DFT results

[DFT (r2SCAN)] MgNb₆O₁₆ (P1̄), temperature: 300: lattice thermal conductivity along c at 300 K by the Boltzmann equation in r2SCAN = 3.20 W/(m K)
[DFT (r2SCAN)] andalusite (Al₂SiO₅), temperature: 300, grain: 20: lattice thermal conductivity along c at 300 K by the Boltzmann equation in r2SCAN = 14.43 W/(m K) [lab value: thermal conductivity 11 W/(m K) (andalusite, 273 K)]
[DFT (r2SCAN)] ordered Ge₀.₇₅Si₀.₂₅O₂ (C2/m), temperature: 300: lattice thermal conductivity along c at 300 K by the Boltzmann equation in r2SCAN = 31.15 W/(m K)
[DFT (r2SCAN)] calcite-type ScBO₃ (R3̄c), temperature: 300: lattice thermal conductivity along c at 300 K by the Boltzmann equation in r2SCAN = 17.13 W/(m K) [lab value: thermal conductivity 23 W/(m K) (along c, 300 K, absolute steady-state longitudinal heat flow)]
[r2SCAN+rVV10] Be₄PoTe₃ (P4̄3m), temperature: 300: lattice thermal conductivity along c at 300 K by the Boltzmann equation in r2SCAN = 41.70 W/(m K)
[r2SCAN+rVV10] ordered ZnTe₀.₅Se₀.₅ (P4̄m2), temperature: 300: lattice thermal conductivity along c at 300 K by the Boltzmann equation in r2SCAN = 12.57 W/(m K)
[DFT (r2SCAN)] MoB₃As₅ (P3m1), temperature: 300: lattice thermal conductivity along c at 300 K by the Boltzmann equation in r2SCAN = 41.35 W/(m K)
[DFT (r2SCAN)] BeAl₂SnAs₄ (I4̄2m), temperature: 300: lattice thermal conductivity along c at 300 K by the Boltzmann equation in r2SCAN = 32.44 W/(m K)
[DFT (r2SCAN)] Be3WN4 (Pmn21), temperature: 300: lattice thermal conductivity along c at 300 K by the Boltzmann equation in r2SCAN = 32.93 W/(m K)
[r2SCAN+rVV10] ruarsite (RuAsS) (P2₁/c), temperature: 300: lattice thermal conductivity along c at 300 K by the Boltzmann equation in r2SCAN = 36.73 W/(m K)
[r2SCAN+rVV10] GeNb₂Te₄ (P2₁/c), temperature: 300: lattice thermal conductivity along c at 300 K by the Boltzmann equation in r2SCAN = 2.40 W/(m K)
[DFT (r2SCAN)] ordered PtSe₀.₅S₀.₅ (P4̄m2), temperature: 300: lattice thermal conductivity along c at 300 K by the Boltzmann equation in r2SCAN = 43.71 W/(m K)
[r2SCAN+rVV10] LiAg₃Si₂O₆ (Pca2₁), temperature: 300: lattice thermal conductivity along c at 300 K by the Boltzmann equation in r2SCAN = 0.96 W/(m K)
[DFT (r2SCAN)] AlAsO₄ (I4₁md), temperature: 300, grain: 20: lattice thermal conductivity along c at 300 K by the Boltzmann equation in r2SCAN = 30.92 W/(m K)
[r2SCAN+rVV10] Ba₃CaCe₃ThAs₈ (R3̄m), temperature: 300: lattice thermal conductivity along c at 300 K by the Boltzmann equation in r2SCAN = 5.31 W/(m K)
[DFT (r2SCAN)] CdIr₂O₄ (Fd3̄m), temperature: 300: lattice thermal conductivity along c at 300 K by the Boltzmann equation in r2SCAN = 26.22 W/(m K), rise in the lattice thermal conductivity in r2SCAN at 300 K with one isotope of each element = 2.3 %
[r2SCAN+rVV10] GeSiTe₃ (R3̄), temperature: 300: lattice thermal conductivity along c at 300 K by the Boltzmann equation in r2SCAN = 0.46 W/(m K)
[DFT (r2SCAN)] KSnSb (P6₃mc), temperature: 300: lattice thermal conductivity along c at 300 K by the Boltzmann equation in r2SCAN = 1.37 W/(m K)
[DFT (r2SCAN)] LaSbSiO6 (P312), temperature: 300, grain: 20: lattice thermal conductivity along c at 300 K by the Boltzmann equation in r2SCAN = 8.04 W/(m K)
[DFT (r2SCAN)] Hg₃Zn₄Se₇ (P6₃), temperature: 300: lattice thermal conductivity along c at 300 K by the Boltzmann equation in r2SCAN = 1.02 W/(m K)
[DFT (r2SCAN)] Mg₅Al₆O₁₄ (P1̄), temperature: 300: lattice thermal conductivity along c at 300 K by the Boltzmann equation in r2SCAN = 11.33 W/(m K)
[r2SCAN+rVV10] Sr₂Dy₂CuAuTe₃Se₃ (P2₁/m), temperature: 300: lattice thermal conductivity along c at 300 K by the Boltzmann equation in r2SCAN = 0.39 W/(m K)
[DFT (r2SCAN)] Be₆SiO₈ (I4̄2m), temperature: 300: lattice thermal conductivity along c at 300 K by the Boltzmann equation in r2SCAN = 96.24 W/(m K)
[r2SCAN+rVV10] ordered Hg₀.₂₅Cd₀.₇₅Te (P4̄3m), temperature: 300: lattice thermal conductivity along c at 300 K by the Boltzmann equation in r2SCAN = 1.22 W/(m K)